Computed values

crystal & symmetry & system & measured & method & remark & result \\
\hline
rhombohedral sodium bismuth titanium oxide (NaBiTi2O6) & R3 & neutral Na_Ti defect (6-fold site), simulation box of 30 atoms & undoped Na0.5Bi0.5TiO3 (alloy, R3c): optical gap = 3.03 eV (ceramic, UV-visible) & PBE0 & doubtful & calculated widest gap near the Fermi level 1.508 eV \\
LuScNi2Sb2 & R3m & (11-20) surface, 8.6 Å film & - & DFT-PBEsol & - & ionization potential 3.78 eV \\
monoclinic PbSiGe2 & Cm & - & - & BLYP & - & density of states within about 0.4 eV of the Fermi level 0.120 states/eV per atom \\
WMoS3Se & P3m1 & - & - & HSEsol & - & calculated widest gap near the Fermi level 1.315 eV; calculated gap between filled and empty levels 1.315 eV \\
tin hydride (Sn3H) & - & sheet, Cl-terminated in place of the outermost H & - & DFT-PBEsol & - & work function 6.10 eV \\
orthorhombic GeSnO4 & Cmmm & (010) slab, 6.6 Å thick film & - & DFT-PBE & - & surface energy 0.81 J/m² \\
AlSb & R-3m & sheet, 1 layer & - & PBE+D3(BJ) & - & formation energy 0.29 eV per atom \\
rhombohedral GeSb2S4 & R3m & - & - & DFT (LDA) & doubtful: it includes the strain energy of another functional's geometry & formation energy -0.30 eV per atom \\
rhombohedral lanthanum aluminum hydride (LaAlH6) & R-3m & (11-20) slab, 6.4 Å thick film & - & DFT-PBE & - & ionization potential 5.37 eV \\
monoclinic indium gallium aluminum phosphide (In2GaAl2P5) & Cm & (010) slab, 8.0 Å thick film & - & HSE06@PBE & - & calculated band gap 2.14 eV \\
Hf2ZrAl & Pmm2 & - & - & DFT-PBEsol & - & volume 20.3 Å³ per atom \\
hexagonal Ru-Rh compound Ru3Rh & P-6m2 & with -0.5% equibiaxial strain applied parallel to (0001) & - & DFT-PBE & - & density of states within about 0.4 eV of the Fermi level 0.945 states/eV per atom \\
monoclinic cadmium tin oxide (CdSn2O3) & C2/m & (100) slab, 4.6 Å thick film & - & vdW-DF-C09 & - & ionization potential 4.34 eV \\
Si11C & Cm & neutral O interstitial, 36-atom cell, Si-rich & - & SevenNet-0 (machine-learned potential) & - & formation energy -2.96 eV \\
hexagonal tungsten molybdenum carbide (W2MoC3) & P-6m2 & neutral Mo_W defect, simulation box of 24 atoms & - & DFT-PBEsol & - & density of states within about 0.4 eV of the Fermi level 0.190 states/eV per atom \\
Cd3ZnS2Se2 & Cm & (010) surface, 4.2 Å film & - & DFT-PBE & - & electron affinity 3.81 eV \\
CdZn3O4 & P3m1 & - & CdZn3O4 (alloy, P63mc): band gap = 2.46 eV (film, near-band-edge luminescence) & PW91 & - & calculated widest gap near the Fermi level 0.205 eV; calculated gap between filled and empty levels 0.205 eV \\
ilmenite CdSnO3 & - & (11-20) slab, 8.2 Å thick film & - & DFT-r2SCAN & - & surface energy 1.30 J/m² \\
trigonal VPBr & P3m1 & sheet, number of layers: 2 & - & PBE+D3(BJ) & - & net magnetic moment 0.33 μB per atom \\
monoclinic Ta3NbN4O4 & Cm & - & - & DFT-PBE & - & mean electronic relative permittivity 7.859; long-wavelength refractive index (mean over directions) 2.804 \\
rhombohedral SiSn & R-3m & Ga_Si defect, 1 in every 14 substituted & - & DFT (LDA) & doubtful: it includes the strain energy of another functional's geometry & substitution energy 0.14 eV \\
WZ AlAs & - & - & AlAs (F-43m): volume = 22.67 Å³/atom (diffraction) & PET-OMat-S (machine-learned potential) & - & volume 23.6 Å³ per atom \\
hexagonal Ru-Ga compound Ru3Ga & P6_3/mmc & - & - & MACE-MPA-0 (machine-learned potential) & - & shear modulus (Hill average) 71.21 GPa; Young's modulus (Hill average) 194.9 GPa; elastic constant C11 326.8 GPa; elastic constant C12 198.9 GPa; elastic constant C13 192.6 GPa; elastic constant C33 421.5 GPa \\
2H-GaAs & - & (10-10) slab, 3.4 Å thick film & GaAs (cubic, F-43m): electron affinity = 4.07 eV & revPBE+D3(BJ) & - & electron affinity 3.26 eV \\